{"formula": "colquiriite-type LiCaVF6", "sg": "P-31c, trigonal", "xc": "LDA+U", "magnetic moment per atom [μB per atom]": 0.22}
{"formula": "Li2CuIn", "sg": "Fm-3m", "xc": "r²SCAN", "mean density of states in a window of roughly ±0.2 eV centred on EF [states/eV per atom]": 0.291, "mean carrier speed at the Fermi energy [10⁵ m/s]": 11.05}
{"formula": "Ca2SnO4", "sg": "Pbam", "case": "-0.5% uniaxial strain along [001]", "xc": "rigid-ion Morse (force field)", "strain energy Es [meV atom⁻¹]": 0.203, "uniaxial stress (tension positive) [GPa]": -0.987}
{"formula": "ordered SnS0.5Se0.5", "sg": "Pmn21, orthorhombic", "case": "+1% uniaxial strain along [001]", "xc": "rev-vdW-DF2", "average electron effective mass [m_0]": 0.19}
{"formula": "Sc3InAl3N7", "sg": "I4mm, tetragonal", "case": "+4.5% shear strain between [110] and [001]", "xc": "GGA-PBEsol", "remark": "doubtful: the gap is so narrow that the bands may be inverted", "hole effective mass mh* harmonically averaged over directions [m_0]": 0.526}
{"formula": "RuWNiAl", "sg": "F-43m, cubic", "xc": "PET-OMat-S (machine-learned potential)", "min. optical phonon freq. at Γ (imag. as negative) [cm^-1]": 141.3}
{"formula": "GaInB2N4", "sg": "Cm", "xc": "SevenNet-0 (machine-learned potential)", "volume [Å³/atom]": 9.5}
{"formula": "NaCrO2", "sg": "C2/m, monoclinic", "case": "-4.5% biaxial strain in the (001) plane", "xc": "LDA", "maximum spin magnetic moment on a single atom [μB]": 2.745}
{"formula": "AuInAs2", "sg": "P4/mmm, tetragonal", "xc": "GGA-PBE", "min. optical phonon freq. at Γ (imag. as negative) [cm^-1]": -76.30}
{"formula": "CdSnI4", "sg": "C2/m", "xc": "GLLB-SC", "average electron effective mass [m_0]": 0.80}
{"formula": "AgAl", "sg": "P-6m2, hexagonal", "xc": "r²SCAN", "remark": "without LO-TO splitting", "maximum zone-center phonon frequency (no LO-TO splitting) [cm^-1]": 260}
{"formula": "orthorhombic GeS", "experiment": "volume 20.48 Å³/atom (diffraction)", "xc": "rev-vdW-DF2", "volume [Å³/atom]": 20.8}
{"formula": "ordered AlP0.25As0.75", "sg": "Pmm2, orthorhombic", "case": "+2% biaxial strain in the (001) plane", "xc": "GGA-PBEsol", "volume [Å³/atom]": 22.7}
{"formula": "Ba2YNbO6", "sg": "Fm-3m", "experiment": "a = 8.436 Å, density 6.11 g/cm³", "xc": "GGA-PBE", "unit-cell edge length a [Å]": 8.520, "ρ_calc [g cm⁻³]": 5.933, "average nearest-neighbor distance ⟨dNN⟩ [Å]": 2.235}
{"formula": "RuNiGe2", "sg": "Pmc21, orthorhombic", "case": "+2.4% biaxial strain in the (001) plane", "xc": "vdW-DF-cx", "mean density of states in a window of roughly ±0.2 eV centred on EF [states/eV per atom]": 0.268}
{"formula": "ordered HgSe0.8Te0.2", "sg": "I-4m2, tetragonal", "case": "+2% uniaxial strain along [001]", "xc": "GGA-PBEsol", "mean lateral strain ε_lat [%]": -0.822}
{"formula": "Na2GeO2", "sg": "P212121", "xc": "GGA-PBEsol", "polycrystalline shear wave velocity [km s⁻¹]": 2.868, "Debye temperature (elastic) [K]": 385.3}
{"formula": "YAlN2", "sg": "C2/m", "xc": "revTPSS", "hole effective mass mh* harmonically averaged over directions [m_0]": 0.940}
{"formula": "SnCdSe2", "sg": "R-3m, rhombohedral", "xc": "GGA-PBEsol", "volume [Å³/atom]": 24.4}
{"formula": "Ga3Al2Sb3As2", "sg": "R3m, rhombohedral", "xc": "MACE-MPA-0 (machine-learned potential)", "formation energy from the elements [eV atom⁻¹]": -0.24}
{"formula": "MoSTe", "sg": "R3m", "case": "+1.2% biaxial strain in the (0001) plane", "xc": "GLLB-SC", "computed min. direct gap [eV]": 1.530}
{"formula": "NiF2", "sg": "P42/mnm, tetragonal", "case": "on the lattice of MnF2", "xc": "LDA", "average electron effective mass [m_0]": 2.23}
{"formula": "GaAlO3", "sg": "R32, rhombohedral", "xc": "GGA-PBEsol", "formation energy from the elements [eV atom⁻¹]": -2.54}
{"formula": "WHfSe2Te2", "sg": "P-6m2", "case": "+2% uniaxial strain along [11-20], other dimensions held", "xc": "r²SCAN+D3(BJ)", "average nearest-neighbor distance ⟨dNN⟩ [Å]": 2.704, "shortest center-to-vertex distance in the Se coordination polyhedron [Å]": 2.587, "maximum first-shell bond length around selenium [Å]": 2.605}